First-principles data

Crystal	Symmetry	Case	Functional	Remark	Result	experiment
Na2CrF4(010)	P2_1/c	14.0 Å film	r²SCAN	-	ionization potential 2.8 eV	-
Sn2Ge3C(11-20)	P3m1	3.9 Å film	GGA-PBEsol	-	CBM depth below vacuum 4.2 eV	-
TaSn3S8	P-3m1	neutral Sn vacancy (site 2 of 2), 36-atom cell, from the pure elements	SG4	doubtful: it includes the strain energy of another functional's geometry	E_f 6.4 eV	-
beta-ZnP2	P21/c	Al substituting for P (site 3 of 4), 1 in 16	DSH+SOC	-	calculated widest DOS gap near the Fermi level EF 0.517 eV; calculated energy separation between the highest filled and lowest empty states 0.517 eV	undoped ZnP2 (beta, monoclinic, P21/c): band gap 1.6 eV (exciton optical spectroscopy)
Cd4ZnSe2Te3(010)	Imm2	6.6 Å film	HSE	-	CBM depth below vacuum 3.7 eV	-
CeAu4Zn2(100)	I4/mmm	6.9 Å film	GGA-PBEsol	-	workfunction 4.5 eV	-
La3ZnN	R-3c	N-site B, 1 in 6	HSE	-	DOS near EF (about ±0.4 eV) 0.522 states/eV per atom	-
K2NiF4-type Ca2SiO4	I4/mmm	S substituting for O (next to 2 Si), 1 in 20	HSE	-	ΔE_sub 6.3 eV	-
Mg3In2SnO8	Cm	neutral Mg vacancy (site 1 of 3), 28-atom cell	GGA-PBEsol	-	calculated energy separation between the highest filled and lowest empty states 0.000 eV	-
T′-lanthanum cuprate	-	O-site Br (4-fold site), 12.5% Br	HSE12s	-	DOS near EF (about ±0.4 eV) 0.177 states/eV per atom	-
LaNiGe2	Pnma	-	HSE	-	DOS near EF (about ±0.4 eV) 0.315 states/eV per atom	-
AgIn5Te8	P-42m	-	DD-r2SCANH	-	calculated widest DOS gap near the Fermi level EF 1.241 eV; calculated energy separation between the highest filled and lowest empty states 1.241 eV	band gap 1.11 eV (optical)
Sc4InSnC2(11-20)	P-6m2	5.0 Å film	AM05	doubtful	DOS near EF (about ±0.2 eV) 0.380 states/eV per atom	-
KGeO6I	P312	neutral I interstitial, 54-atom cell	r²SCAN	doubtful: the moment doesn't fit the electron count, so bands are partly filled on this k-mesh	net magnetic moment of the simulation cell (spin only) 0.852 μ_B; largest local spin magnetic moment μ_spin 0.059 μ_B	-
Ta3MnGa2C2	P3m1	Ta-site Nb (site 2 of 3), 1 in 12	PBEsol+DMFT	-	largest local d moment surviving at long times in the paramagnet 2.134 μ_B; largest instantaneous d-shell moment m_inst 2.754 μ_B	-
TiTa2Nb5	I4/mmm	V substituting for Ti, 1 in 4	HSE	-	ΔE_sub -0.1 eV	-